Computed values

| crystal | space group | case | theory | remark | result | measured |
|---|---|---|---|---|---|---|
| monoclinic CoAs<sub>2</sub> | - | - | r²SCAN | - | lattice constant a 5.886 Å; lattice constant b 5.844 Å; lattice constant c 5.935 Å; density 7.548 g/cm³; mean distance to the nearest neighbour 2.325 Å; β of the conventional cell 115.9 ° | a = 5.911, b = 5.868, c = 5.959 Å (powder, on the paper's own axes), density = 7.2 g/cm³ (monoclinic, 298 K) |
| Mg<sub>2</sub>SrTeO<sub>6</sub> | R-3, #148 | 5 GPa | r²SCAN | - | lattice constant a 5.498 Å; lattice constant c 14.04 Å; density 4.876 g/cm³; mean distance to the nearest neighbour 1.983 Å; shortest distance from Sr to its first shell of neighbours 2.443 Å; longest distance from Sr to its first shell of neighbours 2.443 Å | - |
| ScBiSe | P4/nmm | - | r²SCAN | - | lattice constant a 3.883 Å; lattice constant c 10.23 Å; density 7.170 g/cm³; mean distance to the nearest neighbour 2.831 Å; mean distance from Bi to its 5 nearest neighbours 3.106 Å | - |
| tantalum oxide Ta<sub>2</sub>O<sub>5</sub> | Pmmn, #59 | - | HSE06 | - | lattice constant a 3.836 Å; lattice constant b 12.99 Å; lattice constant c 3.868 Å; density 7.612 g/cm³; mean distance to the nearest neighbour 1.901 Å; shortest distance from Ta to its first shell of neighbours 1.859 Å | Ta2O5 (phase not stated): density = 8.2 g/cm³ (printed as specific gravity) |
| Mg3BN3 | P4/mmm | -2% biaxial strain in the (001) plane | r²SCAN | - | lattice constant a 3.015 Å; lattice constant c 7.906 Å; density 2.905 g/cm³; mean distance to the nearest neighbour 1.748 Å; shortest distance from N to its first shell of neighbours 1.338 Å; longest distance from N to its first shell of neighbours 2.132 Å | Mg3BN3 (hexagonal, Mg3BN3(I), low-pressure phase, P63/mmc): density = 2.4 g/cm³ (calculated from lattice parameters) |
| CsAcTeSe | R3m | +0.5% uniaxial strain along [11-20] | r²SCAN | - | lattice constant a 4.737 Å; lattice constant c 26.40 Å; density 5.483 g/cm³; mean distance to the nearest neighbour 3.350 Å; shortest distance from Te to its first shell of neighbours 3.346 Å; longest distance from Te to its first shell of neighbours 3.349 Å | - |
| rubidium potassium silver arsenide RbKAgAs | P2<sub>1</sub>/m, #11 | - | r²SCAN | - | lattice constant a 6.352 Å; lattice constant b 6.092 Å; lattice constant c 6.690 Å; density 4.068 g/cm³; mean distance to the nearest neighbour 3.002 Å; β of the conventional cell 104.3 ° | - |
| scandium bismuth selenide ScBiSe<sub>3</sub> | P2<sub>1</sub>/m, #11 | - | r²SCAN | - | lattice constant a 6.764 Å; lattice constant b 4.000 Å; lattice constant c 10.68 Å; density 5.762 g/cm³; mean distance to the nearest neighbour 2.733 Å; β of the conventional cell 101.8 ° | - |
| yttrium cobalt germanide YCo<sub>2</sub>Ge<sub>2</sub> | Fmmm, #69 | - | r²SCAN | - | lattice constant a 5.550 Å; lattice constant b 5.551 Å; lattice constant c 10.08 Å; density 7.533 g/cm³; mean distance to the nearest neighbour 2.463 Å; mean distance from Y to its 16 nearest neighbours 3.128 Å | - |
| Ga3Al2As4Sb | R3m | - | r²SCAN | - | lattice constant a 4.078 Å; lattice constant c 49.94 Å; density 4.741 g/cm³; mean distance to the nearest neighbour 2.471 Å | - |
| Y-Zr-Pt compound YZr<sub>2</sub>Pt<sub>3</sub> | P4/mmm, #123 | - | GGA-PBEsol | - | lattice constant a 3.368 Å; lattice constant c 10.15 Å; density 12.35 g/cm³; mean distance to the nearest neighbour 2.853 Å; mean distance from Pt to its 13 nearest neighbours 3.066 Å | - |
| cadmium phosphide CdP<sub>4</sub> | P2<sub>1</sub>/c, #14 | - | GGA-PBEsol | - | lattice constant a 5.233 Å; lattice constant b 5.118 Å; lattice constant c 7.600 Å; density 3.905 g/cm³; mean distance to the nearest neighbour 2.270 Å; β of the conventional cell 99.17 ° | a = 5.27, b = 5.19, c = 7.66 Å (X-ray diffraction, on the paper's own axes), density = 3.9 g/cm³ (monoclinic) |
| Mg-Hf-Pd compound MgHfPd<sub>2</sub> | Fm-3m, #225 | - | r²SCAN | - | lattice constant a 6.477 Å; density 10.16 g/cm³; mean distance to the nearest neighbour 2.804 Å | - |
| defect chalcopyrite In<sub>2</sub>CdTe<sub>4</sub> | - | 1 GPa | r²SCAN | - | lattice constant a 6.279 Å; lattice constant c 12.45 Å; density 5.766 g/cm³; mean distance to the nearest neighbour 2.805 Å; shortest distance from In to its first shell of neighbours 2.799 Å; longest distance from In to its first shell of neighbours 2.810 Å | In2CdTe4 (I-4) at ambient pressure: a = 6.205, c = 12.401 Å (X-ray diffraction); In2CdTe4 (defect chalcopyrite, I-4) at ambient pressure: density = 5.9 g/cm³ |
| KHBr2 | R-3m | -2.4% uniaxial strain along [1-100] | HSE06 | - | lattice constant a 5.114 Å; lattice constant c 19.31 Å; density 2.235 g/cm³; mean distance to the nearest neighbour 2.106 Å; shortest distance from Br to its first shell of neighbours 1.694 Å; longest distance from Br to its first shell of neighbours 1.694 Å | - |
| HfSe<sub>2</sub>I<sub>2</sub> | C2/m, #12 | - | r2SCAN+D3(BJ) | - | lattice constant a 7.263 Å; lattice constant b 12.69 Å; lattice constant c 7.498 Å; density 6.063 g/cm³; mean distance to the nearest neighbour 2.647 Å; β of the conventional cell 110.7 ° | - |
| ordered PbSnS<sub>1.5</sub>Se<sub>0.5</sub> | R-3m, #166 | -3% uniaxial strain parallel to [0001] | r²SCAN | - | lattice constant a 4.248 Å; lattice constant c 39.97 Å; density 6.595 g/cm³; mean distance to the nearest neighbour 2.946 Å; shortest distance from Se to its first shell of neighbours 2.994 Å; longest distance from Se to its first shell of neighbours 2.994 Å | - |
| Fe<sub>2</sub>Pb<sub>2</sub>OS<sub>2</sub>F<sub>2</sub> | I4/mmm, #139 | -2% isotropic strain within the (001) plane | r²SCAN | - | lattice constant a 3.913 Å; lattice constant c 19.03 Å; density 7.343 g/cm³; mean distance to the nearest neighbour 2.345 Å; shortest distance from O to its first shell of neighbours 1.956 Å; longest distance from O to its first shell of neighbours 1.956 Å | - |
| AgYSSe | Cmm2, #35 | +0.75% uniaxial strain parallel to [010] | r²SCAN | - | lattice constant a 9.180 Å; lattice constant b 9.755 Å; lattice constant c 4.157 Å; density 5.492 g/cm³; mean distance to the nearest neighbour 2.685 Å; shortest distance from Ag to its first shell of neighbours 2.647 Å | - |
| lanthanum yttrium oxide LaYO<sub>2</sub> | R-3m, #166 | 4.5 GPa | r²SCAN | - | lattice constant a 3.787 Å; lattice constant c 19.35 Å; density 5.387 g/cm³; mean distance to the nearest neighbour 2.223 Å; shortest distance from Y to its first shell of neighbours 2.153 Å; longest distance from Y to its first shell of neighbours 2.153 Å | - |
| NO<sub>2</sub> | P-1, #2 | - | HSE06+D3 | doubtful: two programs disagree under rVV10 | lattice constant a 4.054 Å; lattice constant c 5.216 Å | - |
| molybdenum aluminum gallium antimonide Mo<sub>3</sub>AlGa<sub>2</sub>Sb<sub>3</sub> | Fmm2, #42 | -1.6% isotropic strain within the (100) plane | r²SCAN | - | lattice constant a 4.921 Å; lattice constant b 14.44 Å; lattice constant c 8.464 Å; density 9.049 g/cm³; mean distance to the nearest neighbour 2.738 Å; shortest distance from Sb to its first shell of neighbours 2.726 Å | - |
| ordered Zr<sub>2</sub>PSe<sub>1.5</sub>S<sub>0.5</sub> | Pm, #6 | -0.75% uniaxial strain parallel to [100] | r2SCAN+D3(BJ) | - | lattice constant a 6.385 Å; lattice constant b 3.723 Å; lattice constant c 9.417 Å; density 5.293 g/cm³; mean distance to the nearest neighbour 2.623 Å; shortest distance from P to its first shell of neighbours 2.621 Å | - |
| ordered Ta<sub>0.5</sub>Nb<sub>0.5</sub>N | P31m, #157 | - | GGA-PBEsol | - | lattice constant a 5.186 Å; lattice constant c 5.789 Å; density 11.15 g/cm³; mean distance to the nearest neighbour 2.074 Å | - |